Simulation summary

Compound; Symmetry; System; experimental value; Functional; Average volume per atom [Å3/atom]
Mg2GeSnN4; Pc; +2% biaxial strain parallel to (001); -; MACE-MPA-0 (machine-learned potential); 13.6
rock-salt hafnium(IV) carbide; -; pressurized to 15 GPa; -; MACE-MPA-0 (machine-learned potential); 12.0
tetragonal Nb4N3; -; pressurized to 4 GPa; -; PBE; 11.8
Sn2SeTe; R-3m; -; -; PBEsol; 28.4
TiMo; Cmmm; -; -; PBE; 16.0
Hf3WC4; R-3m; -1.2% biaxial strain in the (11-20) plane; -; SevenNet-0 (machine-learned potential); 11.8
PtCuAl4; P4/mmm; -; -; SevenNet-l3i5 (machine-learned potential); 17.4
silicon(IV) oxide; P3121; +2.4% biaxial strain parallel to (0001); unstrained SiO2 (P3221): volume = 12.54 Å³/atom (diffraction); LDA; 12.9
LiAgMn2F6; P21/m; -; -; PBE+U; 13.0
half-Heusler DyPtBi; -; -; -; MACE-MPA-0 (machine-learned potential); 25.3
Zn4SSe2Te; P3m1; -; -; MACE-MPA-0 (machine-learned potential); 24.3
PdPt2Se3; Cmc21; -; -; PET-MAD-S 1.6 (machine-learned potential); 19.7
YSc2AlN4; C2/m; +1% biaxial strain parallel to (100); -; PET-OMat-S (machine-learned potential); 11.9
spinel dicobalt silicate; -; -0.5% biaxial strain parallel to (001); unstrained Co2SiO4 (Pnma): volume = 10.62 Å³/atom (diffraction); PET-OMat-S (machine-learned potential); 9.8
Pb5S4Se; I4/mmm; pressurized to 4.5 GPa; -; PBE; 25.7
Al4P2BiSb; Pmm2; -; -; PBE+D3(BJ); 25.2
TiGe3O8; C2/m; -; -; PET-OMAD-S+D3(BJ) (machine-learned potential); 9.5
manganese diboride; P6/mmm; pressurized to 5 GPa; MnB2 (P6/mmm) at ambient pressure: volume = 7.93 Å³/atom (diffraction); PET-OMat-S (machine-learned potential); 7.3
AlGaP2S8; C2; -; -; r2SCAN; 22.7
Co2NiCu; P-6m2; -; -; PBE; 11.2
Na4SeSO8; F222; uniaxial strain ε = -2.4% along [100]; -; PET-OMat-S (machine-learned potential); 13.8
NiAg; R-3m; -; -; MACE-MPA-0 (machine-learned potential); 14.5
fcc copper; -; -; volume = 11.81 Å³/atom (diffraction); PBE; 12.0
ScCu2InO4; P-3m1; +1% uniaxial strain along [1-100]; -; MACE-MPA-0+D3(BJ) (machine-learned potential); 13.5